DFT results

Crystal, Space group, System, Functional, Remark, Result, expt.
potassium cadmium antimonide KCdSb, P4/nmm, "neutral cadmium vacancy, supercell of 24 atoms", GGA-PBEsol, "doubtful: the moment doesn't fit the electron count, so bands are partly filled on this k-mesh", M_tot per cell 0.663 μB; largest on-site spin moment 0.045 μB, -
monoclinic Ga2O3 (1 0 0) surface, -, film thickness 6.0 Å, revPBE, -, EA 4.57 eV, "electron affinity = 4 eV (single crystal, (100) face, photoemission spectroscopy)"
magnesium cadmium zinc oxide Mg4CdZnO6, P-3m1, -, GGA-PBE, -, theoretical largest gap near EF 2.236 eV; theoretical E_LUMO − E_HOMO 2.236 eV, -
fcc Ni, -, "platinum substitutional, sublattice concentration 1/27", revPBE, doubtful: it includes the strain energy of another functional's geometry, energy of substitution -0.19 eV, -
B2 Mg1 Si2, P21/c, "neutral silicon antisite on the magnesium site, supercell of 30 atoms", r²SCAN, -, density of electronic states g(E) within roughly 0.4 eV on either side of the Fermi level 0.258 states/eV per atom, -
CuPt-ordered In2SbAs (11-20) surface, -, film thickness 8.9 Å, HSE, -, EA 3.73 eV, -
Ge3 N8 Si3, P-6, "boron at the silicon position, sublattice concentration 1/6", DFT-LDA, -, unit-cell parameter a 7.736 Å; lattice parameter c 2.949 Å; average nearest-neighbor distance at the 4-coordinate dopant site 1.602 Å; per-atom volume change ΔV/V0 -2.430 %, -
Si2GeSn, R3m, "(11-20) surface, 6.2 Å film, hydrogen-capped", GGA-PBE, -, EA 3.36 eV, -
intermetallic AgCu6, C2/m, -, EAM (force field), -, polycrystalline shear modulus in the Voigt-Reuss-Hill approximation 41.57 GPa; Young's modulus (Voigt–Reuss–Hill average) 113.6 GPa; Voigt-Reuss-Hill Poisson ratio ν_VRH 0.366; aggregate compressional wave velocity VP 4.637 km/s; shear sound speed (polycrystalline) 2.132 km/s; Debye temperature ΘD from the average sound velocity 306.6 K, -
Br3 Cl3 Cs2 Ge2, Cm, -, DFT-LDA, -, unit-cell parameter a 7.472 Å; cell length b 7.462 Å; lattice parameter c 10.52 Å; D_calc 4.287 g/cc; average nearest-neighbor distance 2.763 Å; conventional unit-cell parameter β 90.30 degrees, -
Mo, Im-3m, "Re substituting for Mo, 1 in 32", r²SCAN, -, unit-cell parameter a 3.153 Å; average nearest-neighbor distance at the 8-coordinate dopant site 2.727 Å; per-atom volume change ΔV/V0 -0.210 %, -
intermetallic CaCu5, P6/mmm, -, r²SCAN, -, volume 14.8 Å³/atom, -